crystal	symmetry	system	method	remark	result	measured
Mg4SSe3	Pmm2	-	DFT-PBEsol	-	me* 0.20 m₀	-
BaSbTe2F	P21/c	using the BaSbSe2F cell parameters	r2SCAN+D3(BJ)	-	calculated energy band gap 0.0 eV	-
La2FeO4	I4/mmm	-	rMS-RPBEl	-	ΔEf -2.5 eV per atom	-
YHI2	P63/mmc	-	r2SCAN+D3(BJ)	-	atomic volume 27 Å³ per atom	-
Al4SiC4	P63mc	-2% uniaxial strain along [0001]	r2SCANh	-	calculated energy band gap 2.0 eV	unstrained Al4SiC4 (hexagonal wurtzite-type Al4SiC4, P63mc): band gap 2.5 eV (phase modulated spectroscopic ellipsometry)
C24H16F4I2N2	P-1	uniaxially strained by -1.2% along [010]	rVV10	doubtful: the cells may differ in a second way, such as a distortion that only some of them made, so their differences needn't come from the stated change	me* 4.10 m₀	-
D022 NbAl3	I4/mmm	-	DFT-HSE06	-	atomic volume 16 Å³ per atom	-
NbRu5CoAl5	I-4m2	under 12 GPa	DFT-PBEsol	-	density of states within about 0.4 eV of the Fermi energy 0.544 states/eV per atom	-
AgScSeTe	R3m	-	DFT-PBEsol	-	calculated energy band gap 0.3 eV	-
Co6NiGe4	P3m1	-	DFT-r2SCAN	doubtful	lowest optical phonon frequency at Γ (imaginary shown as negative) -64.48 cm^-1	-
AlGa3AsSb3	P3m1	-	DFT-PBEsol	-	atomic volume 27 Å³ per atom	-
Pd3Sb	Pm-3m	-	DFT-r2SCAN	-	mass per unit volume 11.23 g/cc; nearest-neighbor distance averaged over all atoms 2.846 angstrom; cell parameter a 4.025 angstrom; average nearest-neighbor distance at the 12-coordinate Pd site 2.846 angstrom	-